crystal & space group & case & measured & method & remark & highest optical phonon frequency at Γ [1/cm] \\
\hline
Pd$_{5}$AgSe & P4/mmm & - & - & PBEsol & without LO-TO splitting & 219 \\
Zr$_{2}$CuAl$_{2}$ & P4/mbm & - & - & EAM (force field) & without LO-TO splitting & 322 \\
antiperovskite Ni$_{3}$ZnC & - & +1.6% isotropic strain within the (001) plane & - & HSE06 & without LO-TO splitting & 607 \\
1T-PtS2 & P-3m1 & +3% biaxial strain in the (10-10) plane & PtS2 (P-3m1): highest zone-centre phonon 343 cm⁻¹ (film, Raman) & rVV10 & without LO-TO splitting & 312 \\
GaAlNP & Pmc2$_{1}$ & - & - & PBEsol & without LO-TO splitting & 696 \\
GaSF & R3m & at 8 GPa & - & HSE06+D3 & without LO-TO splitting & 651 \\
NO2 & P-1 & at 4 GPa & NO2 (Im-3) at ambient pressure: highest zone-centre phonon 1724 cm⁻¹ (Raman) & HSE06+D3 & without LO-TO splitting & 1912 \\
Hg$_{2}$ZnSSe$_{2}$ & P3m1 & - & - & r²SCAN & without LO-TO splitting & 314 \\
PtNi & R$\bar{3}$m & using the CuNi cell parameters & - & HSE06 & without LO-TO splitting & 291 \\
carborundum & P$\bar{6}$m2 & -1% uniaxial strain parallel to [11$\bar{2}$0] & unstrained SiC (3C (zinc blende), F-43m): highest zone-centre phonon 797.5 cm⁻¹ (292 K, FTIR reflectance) & rev-vdW-DF2 & without LO-TO splitting & 1012 \\
ScGe$_{2}$SbSe$_{5}$ & Cm & - & - & PET-OMat-S (machine-learned potential) & without LO-TO splitting & 230 \\
InAl$_{3}$As$_{4}$ & Amm2 & - & - & PBEsol & without LO-TO splitting & 362 \\
Co$_{3}$Sn$_{2}$Ge$_{2}$ & Immm & - & - & PET-OMat-S (machine-learned potential) & without LO-TO splitting & 256 \\
Hf$_{2}$ZrSSe$_{5}$ & Cm & under biaxial strain of +2% in the (001) plane, other dimensions fixed & - & r2SCAN+D3(BJ) & without LO-TO splitting & 283 \\
CsCl-type iron monoaluminide & - & - & - & r²SCAN & without LO-TO splitting & 365 \\
RuCuAl & P4/nmm & - & - & r²SCAN & without LO-TO splitting & 332 \\
2H-gallium monophosphide & - & under biaxial strain of +1.5% in the (10$\bar{1}$0) plane, other dimensions fixed & unstrained GaP (F-43m): highest zone-centre phonon 366 cm⁻¹ (300 K, infrared reflectivity) & PBEsol & without LO-TO splitting & 350 \\
Ag$_{3}$SO$_{4}$F & P$\bar{4}$3m & - & - & PBEsol & without LO-TO splitting & 1018 \\
Sn$_{2}$CGe & P6$_{3}$mc & -1.2% isotropic strain within the (10$\bar{1}$0) plane & - & r²SCAN & without LO-TO splitting & 559 \\
stannite CuZn2InS4 & I-42m & - & - & r²SCAN & without LO-TO splitting & 337 \\
La2PtSe & R-3m & - & - & PBEsol & without LO-TO splitting & 152 \\
RbAlTe$_{2}$ & C2/c & using the CsAlTe$_{2}$ cell parameters & - & r²SCAN & without LO-TO splitting & 355 \\
NbHfS4 & P-6m2 & - & - & r2SCAN+D3(BJ) & without LO-TO splitting & 391 \\
FeCo$_{2}$Sn$_{4}$ & I4/mmm & - & - & PBEsol & without LO-TO splitting & 225 \\